Simulation summary

sodium yttrium orthosilicate (space group Pnma) was studied in an estimate of Ce³⁺'s light (r2SCAN+U ΔSCF and a learned potential's force constants), where its estimated Stokes shift of Ce³⁺ equals 0.35 eV and its estimated width of each of Ce³⁺'s two emission bands at 300 K equals 251 meV.

calcium thorium phosphate (space group Pnma) was studied in an estimate of Ce³⁺'s light (r2SCAN+U ΔSCF and a learned potential's force constants), where its estimated Stokes shift of Ce³⁺ equals 0.12 eV and its estimated width of each of Ce³⁺'s two emission bands at 300 K equals 144 meV.

Ba4Nb2O9 (space group P63/m) was studied in an estimate of Ce³⁺'s light (r2SCAN+U ΔSCF and a learned potential's force constants), where its estimated Stokes shift of Ce³⁺ equals 0.46 eV and its estimated width of each of Ce³⁺'s two emission bands at 300 K equals 297 meV.

Within an estimate of Ce³⁺'s light (PBEsol ΔSCF and a learned potential's force constants), Gd3O(CO3)3(OH) (space group R32) (remark: in a strongly distorted host) is found to have an estimated Stokes shift of Ce³⁺ of 0.31 eV and an estimated width of each of Ce³⁺'s two emission bands at 300 K of 235 meV.

beta-Y2Si2O7 (space group C2/m) was studied in an estimate of Ce³⁺'s light (r2SCAN+U ΔSCF and a learned potential's force constants), where its estimated Stokes shift of Ce³⁺ equals 0.20 eV and its estimated width of each of Ce³⁺'s two emission bands at 300 K equals 189 meV.

Within an estimate of Ce³⁺'s light (r2SCAN+U ΔSCF and a learned potential's force constants), La2Al4O9 (space group Pbam) is found to have an estimated Stokes shift of Ce³⁺ of 0.60 eV and an estimated width of each of Ce³⁺'s two emission bands at 300 K of 346 meV.

BaCaSiO4 (space group Pnma) was studied in an estimate of Ce³⁺'s light (PBEsol ΔSCF and a learned potential's force constants) (remark: in a strongly distorted host), where its estimated Stokes shift of Ce³⁺ equals 0.32 eV and its estimated width of each of Ce³⁺'s two emission bands at 300 K equals 226 meV.

CsGdI4 (space group Pbcm) was studied in an estimate of Ce³⁺'s light (PBEsol ΔSCF and a learned potential's force constants), where its estimated Stokes shift of Ce³⁺ equals 0.19 eV and its estimated width of each of Ce³⁺'s two emission bands at 300 K equals 165 meV.

Within an estimate of Ce³⁺'s light (r2SCAN+U ΔSCF and a learned potential's force constants), CaCN2 (space group R-3m) is found to have an estimated Stokes shift of Ce³⁺ of 0.16 eV and an estimated width of each of Ce³⁺'s two emission bands at 300 K of 171 meV.

BaSrSF2 (space group P3m1) was studied in an estimate of Ce³⁺'s light (r2SCAN+U ΔSCF and a learned potential's force constants), where its estimated Stokes shift of Ce³⁺ equals 0.29 eV and its estimated width of each of Ce³⁺'s two emission bands at 300 K equals 211 meV.

Ca3Ta4O12F2 (space group R-3m) was studied in an estimate of Ce³⁺'s light (r2SCAN+U ΔSCF and a learned potential's force constants), where its estimated Stokes shift of Ce³⁺ equals 0.27 eV and its estimated width of each of Ce³⁺'s two emission bands at 300 K equals 208 meV.

LiGdSi2N4 (space group Pc) was studied in an estimate of Ce³⁺'s light (r2SCAN+U ΔSCF and a learned potential's force constants), where its estimated Stokes shift of Ce³⁺ equals 0.50 eV and its estimated width of each of Ce³⁺'s two emission bands at 300 K equals 290 meV.